compound  space group  system  measured  functional  atomic volume [Å^3/atom]
MgSiO3  R32, rhombohedral  ε_[1-100] = +2.4%, uniaxial  unstrained MgSiO3 (Pbca): volume 10.42 Å³/atom (diffraction)  rigid-ion Morse (force field)  9.2
SnTiTe4  Imma, orthorhombic  -  -  MACE-MPA-0 (machine-learned potential)  32.3
CoTa2  I4/mcm, tetragonal  -  volume 15.49 Å³/atom (diffraction)  PBE  15.6
Cu3Ni  R-3m, rhombohedral  -  -  LDA  10.6
SiO2  P6222, hexagonal  biaxially strained by +2% in the (10-10) plane  unstrained SiO2 (P6222): volume 13.23 Å³/atom (diffraction)  PBEsol  14.1
TaSiCSn  P3m1, trigonal  -  -  PBEsol  16.4
WNb  P4/mmm, tetragonal  -  -  PBEsol  16.8
chalcopyrite ZnSiAs2  -  biaxially strained by -1% in the (001) plane  -  PBEsol  21.2
GaInN2  P-4m2, tetragonal  -  -  LDA  13.1
Co3PtSi4  R3, rhombohedral  -  -  PBEsol  11.5
Pt3NiGeSi3  Pm, monoclinic  biaxially strained by -1.2% in the (010) plane  -  PET-OMat-S (machine-learned potential)  14.8
ideal β-cristobalite GeO2  Fd-3m, cubic  -  GeO2 (P42/mnm): volume 9.26 Å³/atom (diffraction)  rigid-ion Morse (force field)  20.8